Computed values

compound & symmetry & case & functional & remark & result & lab value \\
\hline
BaAg$_3$In$_4$ intermetallic & P4/mmm, no. 123 & - & r2SCAN & - & cell length a 4.761 Å; cell length c 9.126 Å & - \\
TiMn$_2$Pt$_3$ intermetallic & Cmmm, no. 65 & (010) surface plane, slab thickness = 17.7 Å & SevenNet-0 (machine-learned potential) & not the ground state & γ$_{surf}$ 1.29 J m-2 & - \\
MgO2 & Pa-3 & Br substituting for O, 1 in 32 & BLYP & - & total magnetic moment per cell 1 Bohr magnetons; highest spin magnetic moment among all atomic sites 0.480 Bohr magnetons & - \\
Mg$_7$InSn$_2$ intermetallic & I4/mmm, no. 139 & - & rev-vdW-DF2 & - & average DOS within approximately ±0.4 eV of the Fermi level 0.279 states/eV per atom & - \\
L12 titanium trialuminide & Pm$\bar{3}$m, no. 221 & Pt$_\text{Ti}$ defect, substitution level 1/8 & HISS & - & average DOS within approximately ±0.4 eV of the Fermi level 0.343 states/eV per atom & - \\
zirconium platinum selenide (ZrPtSe$_4$) & C2/m, no. 12 & - & PET-MAD-S 1.6+D3(BJ) (machine-learned potential) & - & lowest q = 0 optical phonon frequency ν$_{opt}$ (minus sign if imaginary) 29.05 cm⁻¹ & - \\
TaRuRhGa & I-4m2 & Zn substituting for Ga, 1 in 8 & HSE06 & - & average DOS within approximately ±0.4 eV of the Fermi level 0.229 states/eV per atom & - \\
nickel bismuth oxide (NiBi$_2$O$_6$) & P4$_2$/mnm, no. 136 & (001) surface plane, slab thickness = 14.7 Å & PBEsol+DMFT & - & long-time d-shell moment in the paramagnet (maximum over sites) 1.566 Bohr magnetons; maximum instantaneous local moment of a d shell 1.716 Bohr magnetons; quasiparticle mass enhancement 1/Z 1.241 & - \\
full-Heusler SnNi$_2$Ti & - & Si$_\text{Sn}$ defect, substitution level 1/8 & HSE06 & - & substitutional energy -0.76 eV & - \\
hafnia & P4$_2$/nmc, no. 137 & Fe$_\text{Hf}$ defect, substitution level 1/16 & PBEsol & - & substitutional energy 8.09 eV & - \\
Hf$_2$Sn intermetallic & I4/mmm, no. 139 & (001) surface plane, slab thickness = 14.4 Å & r2SCAN & - & work function 3.93 eV & - \\
LaAu$_4$AgGa$_2$ intermetallic & R$\bar{3}$m, no. 166 & - & PBEsol & - & single-crystal elastic constant C33 121.7 GPa; single-crystal elastic constant C44 30.08 GPa; ν$_{VRH}$ 0.388; longitudinal wave speed c$_L$ in a polycrystal 3.329 km s⁻¹; S-wave velocity of the polycrystalline material 1.427 km s⁻¹; elastic Debye temperature θ$_D$ 178.6 K & - \\
BiSbSe$_2$Te & R3m, no. 160 & sheet, 1 ML & LDA & - & E$_{vac}$ − E$_{VBM}$ 5.81 eV & - \\
magnesium iron phosphide (MgFe$_6$P$_4$) & P$\bar{6}$m2, no. 187 & V$_\text{Fe}$ (q = 0) defect (4-fold site), 33-atom supercell, referenced to the pure elements & HSE06 & doubtful: it includes the strain energy of another functional's geometry & formation energy E$_f$ 0.21 eV & - \\
yttrium scandium selenide (Y$_4$ScSe$_4$) & I4/m, no. 87 & - & PBEsol & - & lowest q = 0 optical phonon frequency ν$_{opt}$ (minus sign if imaginary) 65.49 cm⁻¹ & - \\
delafossite CuGaO2 & R-3m & Hg substituting for Ga, 14.3% Hg & HSE06 & - & calculated largest spacing between adjacent energy levels near the Fermi level 1.417 eV; calculated gap between the highest occupied and lowest unoccupied levels 0.000 eV; total magnetic moment per cell 1 Bohr magnetons; highest spin magnetic moment among all atomic sites 0.181 Bohr magnetons & undoped CuGaO2 (R-3m): band gap 2.55 eV (powder, optical absorption) \\
Hf4Ir3Cu & I4/mmm & - & PBEsol & - & bulk modulus K 183 GPa & - \\
lanthanum chromium selenide (LaCrSe$_3$) & Pnma, no. 62 & (010) surface plane, slab thickness = 7.9 Å & HSE06 & - & E$_{vac}$ − E$_{VBM}$ 5.24 eV & - \\
silver indium telluride & I$\bar{4}$2d, no. 122 & - & DD-r2SCANH & - & calculated largest spacing between adjacent energy levels near the Fermi level 1.049 eV; calculated gap between the highest occupied and lowest unoccupied levels 1.049 eV & band gap 0.96 eV (chalcopyrite) \\
AlGaPSb & Cm, no. 8 & - & r2SCAN+rVV10 & - & atomic volume 24.2 Å^3/atom & - \\
SrPdCuGe2 (100) & I-4m2, tetragonal & 6.5 Å thick film & BEEF-vdW & - & average DOS within approximately ±0.2 eV of the Fermi level 0.656 states/eV per atom & - \\
Sb$_2$S$_2$Te & R3m, no. 160 & sheet, 1 ML & vdW-DF3-opt2 & - & m$_h$* (harmonic average over directions) 0.530 mₑ & - \\
Y4AgSeS2 & P2/m & Te substituting for S (site 2 of 2), 1 in 8 & HSE06 & - & average DOS within approximately ±0.4 eV of the Fermi level 0.444 states/eV per atom & - \\
Sr$_2$Rh$_4$AgSn$_3$ intermetallic & P$\bar{4}$m2, no. 115 & V$_\text{Sn}$ (q = 0) defect (4-fold site), 30-atom supercell, referenced to the pure elements & r2SCAN+SOC & doubtful: it includes the strain energy of another functional's geometry & formation energy E$_f$ 2.84 eV & - \\